crystal; space group; system; method; remark; result; measured
tetragonal Co3Mo; I4/mmm, tetragonal; constrained to the MoPt3 lattice; r2SCAN; doubtful; lowest optical phonon at the zone centre (negative if imaginary) 101.8 cm⁻¹; -
fluorite-type SrCl2; -; uniaxially strained by -2.4% along [110]; rev-vdW-DF2; -; lowest optical phonon at the zone centre (negative if imaginary) 136.4 cm⁻¹; -
monoclinic GaCuAg2F6; C2/m, monoclinic; -; PBEsol+D3(BJ); -; lowest optical phonon at the zone centre (negative if imaginary) 36.27 cm⁻¹; -
tetragonal Bi2CdSrCs2; P-4m2, tetragonal; constrained to the Cs2SrMgBi2 lattice; r2SCAN; -; lowest optical phonon at the zone centre (negative if imaginary) 37.08 cm⁻¹; -
monoclinic Hg2MgSe2Te; Cm, monoclinic; -; PET-OMat-S (machine-learned potential); -; "lowest optical phonon at the zone centre (negative if imaginary) 23.69 cm⁻¹; mean lattice thermal conductivity at 300 K 0.891 W/(m K); mean lattice thermal conductivity at 300 K with a single isotope of each element 0.894 W/(m K)"; -
tetragonal VBaO2H; P4/mmm, tetragonal; -; r2SCAN; -; lowest optical phonon at the zone centre (negative if imaginary) 162.9 cm⁻¹; -
tetragonal AuTi2; I4/mcm, tetragonal; -; PET-OMat-S (machine-learned potential); -; lowest optical phonon at the zone centre (negative if imaginary) 32.09 cm⁻¹; -
trigonal Al3InSb4; P3m1, trigonal; biaxially strained by +1% in the (11-20) plane; PET-OMat-S (machine-learned potential); -; lowest optical phonon at the zone centre (negative if imaginary) 32.74 cm⁻¹; -
orthorhombic Sn2ScY; Amm2, orthorhombic; -; PBEsol; -; lowest optical phonon at the zone centre (negative if imaginary) 71.58 cm⁻¹; -
tetragonal RhLaAs; I41md, tetragonal; biaxially strained by -1.5% in the (001) plane; HSE06; -; lowest optical phonon at the zone centre (negative if imaginary) 70.64 cm⁻¹; -
trigonal SnGeSiO6; P312, trigonal; biaxially strained by -4.5% in the (0001) plane; rigid-ion Morse (force field); -; lowest optical phonon at the zone centre (negative if imaginary) 226.9 cm⁻¹; -
trigonal As2O3; P31c, trigonal; -; PET-OMat-S+D3(BJ) (machine-learned potential); -; lowest optical phonon at the zone centre (negative if imaginary) 59.34 cm⁻¹; -
hexagonal AuAgLi6O2; P-6m2, hexagonal; -; HSE06; -; lowest optical phonon at the zone centre (negative if imaginary) -48.46 cm⁻¹; -
rhombohedral W2GaCuO6; R3, rhombohedral; -; PBEsol; -; lowest optical phonon at the zone centre (negative if imaginary) -163.6 cm⁻¹; -
wolframite-type TaGaO4; -; biaxially strained by -2.4% in the (001) plane; MACE-MPA-0+D3(BJ) (machine-learned potential); -; lowest optical phonon at the zone centre (negative if imaginary) 112.6 cm⁻¹; -
orthorhombic Na3AsS4; Pmn21, orthorhombic; -; PBEsol; -; "lowest optical phonon at the zone centre (negative if imaginary) 32.91 cm⁻¹; mean electronic relative permittivity 3.538; long-wavelength refractive index (mean over directions) 1.881"; -
orthorhombic Sn4AuPtMg2Ba4; Imm2, orthorhombic; -; PET-OMat-S (machine-learned potential); -; lowest optical phonon at the zone centre (negative if imaginary) 37.65 cm⁻¹; -
2H-CuAlO2; P63/mmc; -; r2SCAN; -; lowest optical phonon at the zone centre (negative if imaginary) 77.18 cm⁻¹; -
orthorhombic Zn4BeSeTe4; Imm2, orthorhombic; biaxially strained by +0.5% in the (100) plane; PBEsol; -; "lowest optical phonon at the zone centre (negative if imaginary) 44.18 cm⁻¹; mean electronic relative permittivity 8.469; long-wavelength refractive index (mean over directions) 2.910"; -
Ta2GaSi; R3m; -; HSE06; -; lowest optical phonon at the zone centre (negative if imaginary) 124.1 cm⁻¹; -
tetragonal Cu3Au5; P4/mmm, tetragonal; -; EAM (force field); -; lowest optical phonon at the zone centre (negative if imaginary) 39.94 cm⁻¹; -
cubic Co4RhTi; F-43m, cubic; -; r2SCAN; doubtful; lowest optical phonon at the zone centre (negative if imaginary) 114.8 cm⁻¹; -
Ir2CuAl; P4/mmm; -; PET-OMAD-S (machine-learned potential); -; lowest optical phonon at the zone centre (negative if imaginary) 74.76 cm⁻¹; -
tetragonal Li2SrTe2; I4/mmm, tetragonal; -; PBEsol; -; "lowest optical phonon at the zone centre (negative if imaginary) 65.46 cm⁻¹; mean lattice thermal conductivity at 300 K 1.412 W/(m K); lattice thermal conductivity across the c axis at 300 K 1.607 W/(m K); lattice thermal conductivity along the c axis at 300 K 1.024 W/(m K); mean lattice thermal conductivity at 300 K with a single isotope of each element 1.474 W/(m K)"; -
ZnGa2SnN4; I-4; -; MACE-MPA-0+D3(BJ) (machine-learned potential); -; lowest optical phonon at the zone centre (negative if imaginary) 151.3 cm⁻¹; -
rhombohedral InZnAgBa; R3m, rhombohedral; -; HSE12s; -; lowest optical phonon at the zone centre (negative if imaginary) 57.06 cm⁻¹; -
tetragonal ZnMgAu2; P4/mmm, tetragonal; -; HSE06; -; lowest optical phonon at the zone centre (negative if imaginary) 61.27 cm⁻¹; -
tetragonal MgSrSb; I4/mmm, tetragonal; pressurized to 8 GPa; r2SCAN; -; lowest optical phonon at the zone centre (negative if imaginary) 72.87 cm⁻¹; -
tetragonal Ga2AlPAs2; I-4m2, tetragonal; uniaxially strained by +3% along [100]; r2SCAN+D4; -; "lowest optical phonon at the zone centre (negative if imaginary) 88.65 cm⁻¹; mean electronic relative permittivity 9.707; long-wavelength refractive index (mean over directions) 3.116"; -
rhombohedral IrPd3GeSi3; R3, rhombohedral; -; PET-OMat-S (machine-learned potential); -; lowest optical phonon at the zone centre (negative if imaginary) 73.02 cm⁻¹; -
chalcostibite CuSbS2; Pnma, orthorhombic; -; r2SCAN; -; "lowest optical phonon at the zone centre (negative if imaginary) 35.20 cm⁻¹; mean lattice thermal conductivity at 300 K 3.210 W/(m K); mean lattice thermal conductivity at 300 K with a single isotope of each element 3.220 W/(m K)"; thermal conductivity = 1.5 W/(m K) (300 K)
triclinic LuNa3BrCl5; P1, triclinic; -; PET-MAD-S 1.6 (machine-learned potential); -; lowest optical phonon at the zone centre (negative if imaginary) 58.26 cm⁻¹; -